Computed values

According to PET-OMat-S (machine-learned potential), 2H-SiGe has a G_Hill of 51.93 GPa, an isotropic Young's modulus in the Voigt–Reuss–Hill (VRH) scheme of 125.4 GPa, an energy difference ΔE with respect to the P3m1 phase of 7.98 meV atom⁻¹, a Hill-averaged Poisson ratio of 0.208, a hardness (Vickers, empirical estimate) of 7.842 GPa and a polycrystalline longitudinal sound velocity of 6.078 km/s. According to rigid-ion Morse (force field), TiGeO₄ in Cmmm (with the lattice vectors of SnGeO₄) has a G_Hill of 110.6 GPa, an isotropic Young's modulus in the Voigt–Reuss–Hill (VRH) scheme of 275.0 GPa, a Hill-averaged Poisson ratio of 0.243, a polycrystalline longitudinal sound velocity of 8.240 km/s, a transverse sound velocity vt of the polycrystalline aggregate of 4.801 km/s and an elastic Debye temperature θD of 720.9 K. According to GFN1-xTB (tight binding), Sn₃Si₇ in R3m has a G_Hill of 31.99 GPa, an isotropic Young's modulus in the Voigt–Reuss–Hill (VRH) scheme of 83.21 GPa, an elastic modulus C11 of 114.1 GPa, an elastic modulus C12 of 45.27 GPa, an elastic modulus C13 of 42.17 GPa and an elastic modulus C33 of 140.5 GPa. At the MACE-MPA-0 (machine-learned potential) level, ScGaAl₂S₆ in R3 shows a G_Hill of 35.55 GPa, an isotropic Young's modulus in the Voigt–Reuss–Hill (VRH) scheme of 94.34 GPa, an elastic modulus C11 of 145.6 GPa, an elastic modulus C12 of 75.03 GPa, an elastic modulus C13 of 57.32 GPa and an elastic modulus C33 of 147.6 GPa. According to MACE-MPA-0 (machine-learned potential), MgZnO2 in P-4m2 has a G_Hill of 43.73 GPa, an isotropic Young's modulus in the Voigt–Reuss–Hill (VRH) scheme of 117.0 GPa, an elastic modulus C11 of 206.8 GPa, an elastic modulus C12 of 60.42 GPa, an elastic modulus C13 of 105.5 GPa and an elastic modulus C33 of 131.3 GPa. According to SevenNet-0 (machine-learned potential), PbSiGe in Cm (remark: doubtful: it relaxed to a cell whose proportions differ from the given one's by over 8%) has a G_Hill of 7.77 GPa and an isotropic Young's modulus in the Voigt–Reuss–Hill (VRH) scheme of 22.00 GPa. According to PET-MAD-S 1.6 (machine-learned potential), Al₆P₅As in P3m1 has a G_Hill of 46.32 GPa, an isotropic Young's modulus in the Voigt–Reuss–Hill (VRH) scheme of 115.9 GPa, an elastic modulus C11 of 148.2 GPa, an elastic modulus C12 of 47.10 GPa, an elastic modulus C13 of 37.23 GPa and an elastic modulus C33 of 158.9 GPa. According to DFT-LDA, InGaN₂ in P4̄m2 has a G_Hill of 77.15 GPa, an isotropic Young's modulus in the Voigt–Reuss–Hill (VRH) scheme of 201.1 GPa, an elastic modulus C11 of 300.0 GPa, an elastic modulus C12 of 66.82 GPa and an elastic modulus C13 of 141.2 GPa. In experiments on Co (Fm-3m), the Young's modulus is 199.7 GPa (β (fcc), 298 K), the C11 is 225 GPa (298 K), the C12 is 160 GPa (298 K) and the C44 is 92 GPa (298 K). In experiments on Co (P63/mmc), the shear modulus is 76.532 GPa. At the SevenNet-l3i5 (machine-learned potential) level, face-centered cubic Co shows a G_Hill of 63.03 GPa, an isotropic Young's modulus in the Voigt–Reuss–Hill (VRH) scheme of 156.2 GPa, an elastic modulus C11 of 132.1 GPa, an elastic modulus C12 of 83.49 GPa and an elastic modulus C44 of 116.8 GPa. According to DFT (PBE), Hg₂Cd₂S₃Se in P3m1 has a G_Hill of 15.37 GPa, an isotropic Young's modulus in the Voigt–Reuss–Hill (VRH) scheme of 41.76 GPa, an elastic modulus C11 of 71.34 GPa, an elastic modulus C12 of 42.36 GPa, an elastic modulus C13 of 33.63 GPa and an elastic modulus C33 of 80.89 GPa. According to EAM (force field), CoCuAl in P3m1 (remark: doubtful: it relaxed to a cell whose proportions differ from the given one's by over 8%) has a G_Hill of 30.17 GPa, an isotropic Young's modulus in the Voigt–Reuss–Hill (VRH) scheme of 80.70 GPa, an elastic modulus C11 of 133.7 GPa, an elastic modulus C12 of 60.78 GPa, an elastic modulus C13 of 49.35 GPa and an elastic modulus C33 of 159.0 GPa. At the DFT (PBEsol) level, BaSrHfPbO₆ in P4₂/mmc shows a G_Hill of 81.25 GPa, an isotropic Young's modulus in the Voigt–Reuss–Hill (VRH) scheme of 205.7 GPa, an elastic modulus C11 of 251.9 GPa, an elastic modulus C12 of 112.7 GPa and an elastic modulus C13 of 74.66 GPa. At the MACE-MPA-0 (machine-learned potential) level, BeZnS₂ in P6̄m2 shows a G_Hill of 29.09 GPa, an isotropic Young's modulus in the Voigt–Reuss–Hill (VRH) scheme of 76.70 GPa, an elastic modulus C11 of 164.5 GPa, an elastic modulus C12 of 103.0 GPa, an elastic modulus C13 of 49.31 GPa and an elastic modulus C33 of 53.67 GPa. At the MACE-MPA-0 (machine-learned potential) level, Mn₂Rh₃Ni₃ in P4̄m2 shows a G_Hill of 98.98 GPa, an isotropic Young's modulus in the Voigt–Reuss–Hill (VRH) scheme of 253.7 GPa, an elastic modulus C11 of 282.3 GPa, an elastic modulus C12 of 156.6 GPa, an elastic modulus C13 of 145.5 GPa and an elastic modulus C33 of 282.6 GPa. At the MACE-MPA-0 (machine-learned potential) level, PbInO₃ in Pm3̄m shows a G_Hill of 36.28 GPa, an isotropic Young's modulus in the Voigt–Reuss–Hill (VRH) scheme of 96.15 GPa, a highest Γ-point phonon frequency of the simulation cell of 668.9 cm-1, a Hill-averaged Poisson ratio of 0.325, a polycrystalline longitudinal sound velocity of 4.119 km/s and a transverse sound velocity vt of the polycrystalline aggregate of 2.097 km/s. According to DFT (PBE), Cs₂BrI in P4/mmm has a G_Hill of 4.49 GPa, an isotropic Young's modulus in the Voigt–Reuss–Hill (VRH) scheme of 11.56 GPa, an elastic modulus C11 of 14.77 GPa, an elastic modulus C12 of 9.27 GPa and an elastic modulus C13 of 3.17 GPa.